First-principles data

formula & symmetry & expt. & method & result \\
\hline
cubic Pb$_{3}$Se$_{4}$Sn & Pm$\bar{3}$m & - & DFT-PBEsol & density 7.845 g/cc; average nearest-neighbour interatomic distance 3.035 angstrom; a 6.069 angstrom; Sn–neighbour distance averaged over the 6 closest atoms 3.035 angstrom; Pb–neighbour distance averaged over the 6 closest atoms 3.035 angstrom \\
tetragonal ordered AlP$_{0.25}$Sb$_{0.5}$As$_{0.25}$ & I$\bar{4}$ & - & DFT-PBEsol & density 3.772 g/cc; average nearest-neighbour interatomic distance 2.468 angstrom; a 5.874 angstrom; c-axis lattice parameter 11.67 angstrom; As–neighbour distance averaged over the 4 closest atoms 2.471 angstrom; Sb–neighbour distance averaged over the 4 closest atoms 2.654 angstrom \\
monoclinic As$_{2}$In$_{4}$NP & Pm & - & DFT-PBEsol & density 5.682 g/cc; average nearest-neighbour interatomic distance 2.381 angstrom; P–neighbour distance averaged over the 4 closest atoms 2.550 angstrom; N–neighbour distance averaged over the 4 closest atoms 2.278 angstrom \\
4H-Ag & P63/mmc & a = 2.886, c = 10 Å (diffraction); Ag (Fm-3m): density 10.5 g/cm³ (pure) & DFT (LDA) & density 11.18 g/cc; average nearest-neighbour interatomic distance 2.829 angstrom; a 2.831 angstrom; c-axis lattice parameter 9.237 angstrom; Ag–neighbour distance averaged over the 12 closest atoms 2.830 angstrom \\
monoclinic ordered In$_{0.5}$Al$_{0.5}$P$_{0.5}$As$_{0.5}$ & C2 & - & DFT-PBEsol & density 4.281 g/cc; average nearest-neighbour interatomic distance 2.446 angstrom; Al–neighbour distance averaged over the 4 closest atoms 2.430 angstrom \\
monoclinic As$_{2}$Ga$_{3}$In$_{3}$P$_{3}$Sb & Pm & - & DFT-PBE & density 4.876 g/cc; average nearest-neighbour interatomic distance 2.505 angstrom; a 7.273 angstrom; b lattice parameter 4.204 angstrom; c-axis lattice parameter 10.23 angstrom; interaxial angle β in the conventional cell 90.81 ° \\
AlInSb2 & P-4m2 & - & DFT (LDA) & density 5.226 g/cc; average nearest-neighbour interatomic distance 2.682 angstrom; In–neighbour distance averaged over the 4 closest atoms 2.766 angstrom; Al–neighbour distance averaged over the 4 closest atoms 2.654 angstrom \\
rhombohedral Ni$_{3}$O$_{8}$Ti$_{3}$ & R$\bar{3}$m & - & DFT-PBEsol & density 5.169 g/cc; average nearest-neighbour interatomic distance 1.954 angstrom; a 5.997 angstrom; c-axis lattice parameter 13.85 angstrom; Ti–neighbour distance averaged over the 6 closest atoms 1.991 angstrom \\
ScInO3 & C2/m & - & DFT-PBE & density 5.308 g/cc; average nearest-neighbour interatomic distance 2.071 angstrom; a 11.99 angstrom; b lattice parameter 3.251 angstrom; c-axis lattice parameter 6.946 angstrom; interaxial angle β in the conventional cell 106.3 ° \\
cubic BGa$_{3}$P$_{4}$ & P$\bar{4}$3m & - & DFT-PBEsol & density 4.027 g/cc; average nearest-neighbour interatomic distance 2.155 angstrom; a 5.215 angstrom; Ga–neighbour distance averaged over the 4 closest atoms 2.337 angstrom; B–neighbour distance averaged over the 4 closest atoms 2.046 angstrom \\
orthorhombic Ag$_{2}$InSb & Pmm2 & - & DFT (LDA) & density 9.189 g/cc; average nearest-neighbour interatomic distance 2.861 angstrom; a 3.374 angstrom; b lattice parameter 5.068 angstrom; c-axis lattice parameter 4.780 angstrom; Ag–neighbour distance averaged over the 12 closest atoms 3.082 angstrom \\
monoclinic In$_{4}$O$_{9}$Sc$_{2}$ & Cm & - & DFT-PBEsol & density 6.491 g/cc; average nearest-neighbour interatomic distance 2.121 angstrom; a 13.56 angstrom; b lattice parameter 3.259 angstrom; c-axis lattice parameter 8.184 angstrom; interaxial angle β in the conventional cell 101.4 ° \\
monoclinic Au$_{2}$I$_{2}$PTe$_{3}$ & Pm & - & DFT-PBE & density 7.193 g/cc; average nearest-neighbour interatomic distance 2.819 angstrom; a 4.585 angstrom; b lattice parameter 4.065 angstrom; c-axis lattice parameter 13.15 angstrom; interaxial angle β in the conventional cell 91.83 ° \\
perovskite LaO$_{3}$Sc & - & density 5.786 g/cm³ (perovskite, from unit-cell volume), a = 5.794, b = 8.095, c = 5.678 Å (295 K, on the paper's own axes) & DFT-PBEsol & density 5.876 g/cc; average nearest-neighbour interatomic distance 2.147 angstrom; a 5.773 angstrom; b lattice parameter 8.047 angstrom; c-axis lattice parameter 5.642 angstrom; Sc–neighbour distance averaged over the 6 closest atoms 2.099 angstrom \\
L10 AgPd & - & - & DFT-PBE & density 10.82 g/cc; average nearest-neighbour interatomic distance 2.838 angstrom; Ag–neighbour distance averaged over the 12 closest atoms 2.855 angstrom; Pd–neighbour distance averaged over the 12 closest atoms 2.855 angstrom \\
cubic S$_{3}$Te & Im$\bar{3}$m & - & DFT-PBE & density 4.414 g/cc; average nearest-neighbour interatomic distance 2.761 angstrom; Te–neighbour distance averaged over the 6 closest atoms 2.761 angstrom; S–neighbour distance averaged over the 6 closest atoms 2.761 angstrom \\